Calculated properties

crystal; symmetry; method; V/N [Å³ per atom]; experiment
monoclinic Sb2SeTe2; C2/m, #12; HSE06+D3; 30.4; Sb2SeTe2 (R-3m): volume 30.32 Å³/atom (302 K, diffraction)